First-principles data

Formula & Symmetry & Case & Theory & Remark & Result & measured \\
\hline
Hf2InTe4 & P2/m & - & r2SCAN+SOC & doubtful: it includes the strain energy of another functional's geometry & formation enthalpy -0.8 eV/atom & - \\
magnesium mercury zinc sulfide Mg$_{2}$HgZnS$_{4}$ & I$\bar{4}$2m & - & PBEsol & - & bulk modulus K 63 GPa & - \\
cubic perovskite SrNbO3 & Pm-3m & - & LAK & - & near-Fermi-level density of states (DOS, window half-width ≈ 0.2 eV) 0.246 states/eV per atom & - \\
RbK2Cu3P2 & R-3m & +1.5% uniaxial strain along [11-20] & r²SCAN & - & V/N 24 Å^3/atom & - \\
BAl$_{6}$P$_{6}$Sb & R3m & - & r²SCAN & - & near-Fermi-level density of states (DOS, window half-width ≈ 0.4 eV) 0.086 states/eV per atom & - \\
F & I4/mmm & - & r2SCAN+rVV10 & - & calculated band gap E$_{g}$ 0.0 eV & - \\
ordered Mg$_{0.5}$Zn$_{0.5}$Se & P$\bar{6}$m2 & +1% uniaxial strain along [0001] & LDA & without LO-TO splitting & highest optical phonon frequency at Γ 332 1/cm & - \\
calcium carbide CaC$_{2}$ & I4/mmm & +4.5% biaxial strain in the (001) plane & B3LYP & - & calculated band gap E$_{g}$ 3.5 eV & - \\
Ru-Fe-Zn compound RuFe$_{3}$Zn$_{4}$ & P4/mmm & - & r²SCAN & - & formation enthalpy 0.1 eV/atom & - \\
C$_{20}$H$_{18}$F$_{2}$N$_{2}$O$_{4}$ & P$\bar{1}$ & at 0.5 GPa & PET-OMat-S+D3(BJ) (machine-learned potential) & doubtful & lowest ω$_{opt}$(Γ) (< 0 if imaginary) 48.13 1/cm & - \\
palladium arsenide Pd$_{5}$As & C2/m & - & PBEsol & - & lattice parameter along the a axis 5.517 Å; lattice parameter b 7.677 Å; cell length c 8.421 Å; crystallographic density D$_{x}$ 11.42 g/cm^3; mean nearest-neighbor separation 2.479 Å; angle between the a and c axes of the conventional cell 98.26 degrees & a = 5.514, b = 7.725, c = 8.427 Å (X-ray diffraction, on the paper's own axes); Pd5As (monoclinic): density 11.33 g/cm³ (single crystal, measured density) \\
neptunium bromide NpBr$_{4}$ & I4$_{1}$/amd & - & PBEsol+SOC & - & highest spin moment of any atom 2.862 μ_B; largest orbital moment magnitude on any atom 3.589 μ_B & - \\
magnesium tin zinc oxide MgSn$_{3}$Zn$_{2}$O$_{6}$ & Cmm2 & - & rev-vdW-DF2 & - & V/N 18 Å^3/atom & - \\
barium tantalum oxide BaTaO$_{3}$ & P6$_{3}$/mmc & - & r²SCAN & - & crystallographic density D$_{x}$ 8.582 g/cm^3; mean nearest-neighbor separation 2.202 Å; lattice parameter along the a axis 5.913 Å; cell length c 14.04 Å; average of the 6 shortest interatomic distances from the Ta site 2.055 Å & - \\
CdLi$_{2}$GeSe$_{2}$Te$_{2}$ & Fmm2 & - & OFR2 & - & electron effective mass 0.27 m₀ & - \\
calcium gold arsenide CaAuAs & I4$_{1}$md & - & PBEsol & - & V/N 23 Å^3/atom & - \\
Na-Hg-Ca-Bi compound Na$_{2}$Hg$_{2}$CaBi$_{2}$ & R$\bar{3}$m & - & HISS & - & calculated band gap E$_{g}$ 0.0 eV & - \\
ordered TiBr$_{2.5}$Cl$_{0.5}$ & Amm2 & - & HSE06+D3(BJ) & - & V/N 26 Å^3/atom & - \\
iron niobium sulfide FeNb$_{2}$S$_{6}$ & Cm & - & vdW-DF-C09 & - & calculated band gap E$_{g}$ 1.1 eV & - \\
KTaO3 & Pm-3m & -0.5% biaxial strain in the (110) plane & r2SCAN-L & doubtful & harmonic average of the effective mass of holes over crystal directions 1.549 m₀ & - \\
Fe-Pd compound FePd$_{8}$ & I4/mmm & on the lattice of FeAu8 & PBEsol & - & near-Fermi-level density of states (DOS, window half-width ≈ 0.2 eV) 1.152 states/eV per atom; spin polarization near the Fermi level -32.23 %; highest spin moment of any atom 3.408 μ_B & - \\
hafnium molybdenum selenide HfMo$_{2}$Se$_{8}$ & P$\bar{3}$m1 & - & PBEsol & doubtful: it includes the strain energy of another functional's geometry & formation enthalpy -0.1 eV/atom & - \\
W-Mo compound W$_{5}$Mo$_{7}$ & P2/m & - & PET-OMat-S (machine-learned potential) & - & formation enthalpy 0.0 eV/atom & - \\
lead tin zinc selenide Pb$_{5}$SnZnSe$_{7}$ & R3m & - & HSE06 & - & calculated band gap E$_{g}$ 0.6 eV & - \\
Ni-Ag-Cu compound NiAg$_{2}$Cu$_{4}$ & R3m & at 10 GPa & PBEsol & - & near-Fermi-level density of states (DOS, window half-width ≈ 0.2 eV) 0.426 states/eV per atom; highest spin moment of any atom 0.000 μ_B & - \\
MgCePd2P2 & P-3m1 & - & r2SCAN+rVV10 & - & V/N 17 Å^3/atom & - \\
Cu$_{2}$K$_{2}$STe & Amm2 & - & PBEsol & - & V/N 31 Å^3/atom & - \\
La$_{2}$Si$_{2}$O$_{7}$ & C2/m & - & HSE06 & - & calculated band gap E$_{g}$ 6.2 eV & - \\
gallium iron nitride Ga$_{4}$Fe$_{4}$N & I4/mmm & - & HSE06 & doubtful & calculated band gap E$_{g}$ 0.0 eV & - \\
Ti3IrNi3Si5 & R3m & on the lattice of V3IrNi3Si5 & PBEsol & - & mean nearest-neighbor separation 2.326 Å; average of the 10 shortest interatomic distances from the Ti site 2.623 Å & - \\
LaRhPdSbAs & P4/nmm & -1.5% biaxial strain in the (001) plane & PET-OMat-S (machine-learned potential) & - & V/N 21 Å^3/atom & - \\
Ti-Cu-Al compound Ti$_{2}$CuAl & Pmmm & at 8 GPa & PBEsol & - & near-Fermi-level density of states (DOS, window half-width ≈ 0.2 eV) 0.828 states/eV per atom & - \\